1. LuAuSn [P63mc], at 4.5 GPa: WC atomic volume 21 Å3/atom; vs measured: LuAuSn (F-43m) at ambient pressure: volume 23.58 Å³/atom (diffraction)
2. CdPTe<sub>3</sub> [C2/m]: PBE+D3(BJ) heat of formation 0.0 eV per atom
3. SnZnO<sub>2</sub> [Imma]: DFT (LDA) (remark: doubtful) hole effective mass (harmonic mean over directions) 0.937 m0
4. Ni<sub>2</sub>SiAl [P4/mmm]: MACE-MPA-0 (machine-learned potential) C<sub>44</sub> 88.13 GPa, ν (Hill average) 0.387, v<sub>L</sub> (polycrystal) 6.199 km/s, polycrystalline shear wave velocity 2.658 km/s, θ<sub>D</sub>^el 396.5 K